| crystal | space group | system | functional | remark | result | experimental value |
|---|---|---|---|---|---|---|
| BaHfN2O8 | P-3 | - | GGA-PBEsol | - | computed band gap 3.90 eV | - |
| K5AgO2Se | P4/mmm | - | HSE06 hybrid DFT | - | elastic constant C13 16.07 GPa; elastic constant C33 57.69 GPa; elastic constant C44 7.80 GPa; Poisson's ratio (Hill average) 0.302; longitudinal speed of sound in a polycrystal 3.907 km/s; transverse speed of sound in a polycrystal 2.082 km/s | - |
| SmPd3B | Pm-3m | - | SevenNet-l3i5 (machine-learned potential) | - | volume 16.6 Å³/atom | volume 14.36 Å³/atom (diffraction) |
| ZrNb2Pt | Ama2 | at 6 gigapascals | r2SCAN meta-GGA | - | longest distance from Zr to its first shell of neighbours 3.216 Å; change in volume -2.910 % | - |
| ordered Mg0.5Cd0.25Zn0.25O | P3m1 | (0001) plane strained biaxially by +2.4% | evGW@r2SCAN | - | computed band gap 2.95 eV | - |
| ordered Zn0.5Cd0.5S0.5Se0.25Te0.25 | C2 | - | GGA-PBEsol | - | computed band gap 0.95 eV | - |
| BaAl2ZrO6 | P2_1/c | at 2.5 gigapascals | rev-vdW-DF2 | - | computed smallest direct gap 4.026 eV | - |
| C12H16Cl2CuN4O8 | P-1 | - | r2SCAN meta-GGA | doubtful: it includes the strain energy of another functional's geometry | formation energy -0.15 eV/atom | - |